compound & space group & system & functional & result & experiment \\
\hline
LiBaAlF6 & P312 & - & HSE06 hybrid DFT & computed largest gap near EF 9.287 eV; computed ε(lowest unoccupied) − ε(highest occupied) 9.287 eV & - \\
LiNbO3-type ZnTiO3 & R3c & Zr substituting for Zn, 1 in 8 & HSE06 hybrid DFT & computed largest gap near EF 3.446 eV; computed ε(lowest unoccupied) − ε(highest occupied) 0.000 eV; total spin magnetic moment of the cell 2 μB; maximum atom-resolved spin moment 0.447 μB & undoped ZnTiO3 (R-3): band gap = 3.06 eV \\
rhombohedral BeK4P2 & No. 166 & - & r²SCAN50 & computed largest gap near EF 3.882 eV; computed ε(lowest unoccupied) − ε(highest occupied) 3.882 eV & - \\
wurtz-stannite SnCdAg2S4 & - & substitutional Li on the Ag site (LiAg), substituted fraction x = 1/8 & r²SCANh & computed largest gap near EF 1.549 eV; computed ε(lowest unoccupied) − ε(highest occupied) 1.549 eV & - \\
Pb4Sn4Se3Te5 & Cm & neutral Se-on-Te antisite (site 1 of 4), 32-atom cell & HSE06 hybrid DFT & computed largest gap near EF 0.645 eV; computed ε(lowest unoccupied) − ε(highest occupied) 0.645 eV & - \\
zircon-type ZrSiO4 & - & substitutional Rh on the Si site (RhSi), dopant: Rh, 25% & HSE06 hybrid DFT & computed largest gap near EF 2.291 eV; computed ε(lowest unoccupied) − ε(highest occupied) 2.291 eV; total spin magnetic moment of the cell 1 μB; maximum atom-resolved spin moment 0.526 μB & undoped ZrSiO4 (I41/amd): band gap = 7.1 eV (estimate from synchrotron-excited luminescence spectra) \\
tetragonal Ga3BP4 & No. 115 & substitutional Zn on the Ga site (ZnGa) (site 2 of 2), substituted fraction x = 1/12 & PBEsol+D3(BJ) & computed largest gap near EF 0.429 eV; computed ε(lowest unoccupied) − ε(highest occupied) 0.000 eV & - \\
orthorhombic TiGeO4 & No. 26 & - & HSE06 hybrid DFT & computed largest gap near EF 4.498 eV; computed ε(lowest unoccupied) − ε(highest occupied) 4.498 eV & - \\